Crystal; Space group; Case; Functional; Remark; Result; experiment
Sr3BaO2I4; Cm, #8; -; PBE; -; average electron effective mass 0.31 mₑ; -
cubic PbTiO3; Pm-3m; -; PBEsol; -; cell volume per atom 12.1 Å3/atom; PbTiO3 (P4mm): volume = 12.66 Å³/atom (90 K, diffraction)
intermetallic NbMoAl10; R-3, #148; neutral Mo-on-Al antisite defect (next to 9 Al and 3 Nb), 48-atom simulation cell; PBE; -; "mean outward displacement of first-shell atoms from the defect site -0.019 Å; maximum host-atom displacement Δr_max 0.060 Å"; -
RuCo4Si10 (ruthenium cobalt silicide); C2/m, #12; substitutional Pd on the Co site (site 1 of 2), 1 out of 8; PBE; -; substitutional energy 0.55 eV; -
cubic sodium bismuthide(110); -; 16.1-Å-thick slab; PBEsol; -; "average nearest-neighbour interatomic distance 3.197 Å; distance between the top and bottom atomic planes of the slab 14.16 Å; shortest nearest-neighbor distance 3.147 Å"; -
Hf2ZrTi3H6 (hafnium zirconium titanium hydride); Pm, #6; -; revPBE; doubtful: it includes the strain energy of another functional's geometry; alloy formation enthalpy from the Pm parent compounds ZrTiH2 and HfTiH2 1.548 meV atom⁻¹; -
Ba3TaTi2O9; P2/m; Bi substituting for Ti, 1 in 4; r2SCAN; doubtful: it includes the strain energy of another functional's geometry; substitutional energy 6.54 eV; -
alpha-VSr2O4(001); I4/mmm, #139; 18.8-Å-thick slab; PBEsol; -; "average nearest-neighbour interatomic distance 2.096 Å; distance between the top and bottom atomic planes of the slab 16.54 Å; shortest nearest-neighbor distance 1.891 Å"; -
Cu3In2AlO6 (copper indium aluminum oxide); C2/m, #12; neutral In-site vacancy, vs. pure elements, 36 atoms/cell; PBE; doubtful: it includes the strain energy of another functional's geometry; formation energy 4.54 eV; -
ZrTiInC (zirconium titanium indium carbide); P-6m2, #187; neutral In-site vacancy (next to 6 In and 6 Zr), 32-atom simulation cell; LAK; -; N(E) within ~0.4 eV of EF 0.378 states/eV per atom; -
Cs2S3 (dicesium trisulfide); Cmc2_1, #36; (100) surface, 7.6-Å-thick slab; PBE0@PBE; -; electron affinity (EA) 1.74 eV; -
SrMgSe2 (strontium magnesium selenide); P4/mmm, #123; (110) surface, 11.8-Å-thick slab; PET-OMAD-S (machine-learned potential); -; surface energy 0.23 J m-2; -
AlGaScInO6; R3, #146; -; LDA; -; average electron effective mass 0.36 mₑ; -
Si7Ge; R3, #146; -; LAK; -; calculated Eg 0.30 eV; -
Sn2SiGe3; P3m1; -; PBEsol; -; single-crystal elastic constant C44 32.91 GPa; -
orthorhombic silicon disulfide; -; -; RPBE+D3; doubtful: it includes the strain energy of another functional's geometry; E_f -0.73 eV per atom; formation enthalpy = -250.6 kJ/mol (298 K)
Li2AgSn2; I41/amd; (001) surface, 14.9 Å film; PBE; doubtful: it includes the strain energy of another functional's geometry; surface energy 1.03 J m-2; -
NbZrN2 (niobium zirconium nitride); P-6m2, #187; substitutional O on the N site, 1 out of 18; r2SCAN; -; N(E) within ~0.4 eV of EF 0.370 states/eV per atom; -
cubic Laves phase Ni2Hf; -; substitutional Co on the Ni site, 1 out of 16; vdW-DF-cx; -; N(E) within ~0.4 eV of EF 0.779 states/eV per atom; -
Sb2SSeI2; Pmc21; -; PBE+D3(BJ); doubtful; harmonic average of the effective mass of holes over crystal directions 0.744 mₑ; -
hexagonal La2O3; P-3m1; -; r²SCAN0; -; "calculated max. energy gap near EF 6.318 eV; calculated highest occupied to lowest unoccupied eigenvalue gap 6.318 eV"; band gap = 5.4 eV
LaI (lanthanum monoiodide); P6_3/mmc, #194; (11-20) surface, 4.0-Å-thick slab; PBE; doubtful: the cell's symmetry or starting geometry may have kept it from a lower structure; "average nearest-neighbour interatomic distance 3.371 Å; distance between the top and bottom atomic planes of the slab 3.171 Å; shortest nearest-neighbor distance 3.371 Å"; -
PdPTe; Cm, #8; neutral H at an interstitial site, vs. pure elements, 24 atoms/cell; PBEsol; doubtful: it includes the strain energy of another functional's geometry; formation energy 0.30 eV; -
Cs3Sn2PbBr9 (cesium tin lead bromide); P-3m1, #164; -; vdW-DF-C09; -; calculated Eg 0.55 eV; -
Y3HoN4 (yttrium holmium nitride); Pm-3m, #221; -; PBE; -; "N(E) within ~0.4 eV of EF 1.132 states/eV per atom; spin polarization P close to the Fermi level -97.01 %; largest local magnetic moment (spin contribution) 3.862 μ_B"; -
As; Cmce; sheet, 1 layer; PBE+D3(BJ); -; "average nearest-neighbour interatomic distance 2.471 Å; thickness between the outermost atoms 2.413 Å; unit cell dimension a 3.732 Å; b 4.441 Å"; -
Cu2Sb-type manganese aluminum germanide; -; -; PBEsol; -; "unit cell dimension a 3.859 Å; length of lattice vector c 5.829 Å; crystal density 5.912 g/cm^3; average nearest-neighbour interatomic distance 2.511 Å; shortest nearest-neighbor distance 2.504 Å"; a = 3.914, c = 5.933 Å (Cu2Sb type), density = 5.65 g/cm³ (tetragonal)
HfZr4N5 (hafnium zirconium nitride); Immm, #71; (010) surface, 9.1-Å-thick slab; PBEsol; -; surface energy 1.69 J m-2; -
WMoB4 (tungsten molybdenum boride); R3m, #160; substitutional N on the B site (site 2 of 4), 1 out of 16; SevenNet-l3i5 (machine-learned potential); -; substitutional energy 2.22 eV; -
BaYbPBr; R3m; (11-20) surface, 6.7 Å film; PBE; -; surface energy 0.62 J m-2; -
ZrTi3Si4; Pm; neutral Ti-on-Zr antisite, 32-atom cell, from the pure elements; SevenNet-0 (machine-learned potential); -; formation energy 0.24 eV; -
C (carbon); R-3m, #166; two-dimensional (2D) nanosheet, 3L; rev-vdW-DF2; -; energy of cleavage 0.40 J m-2; -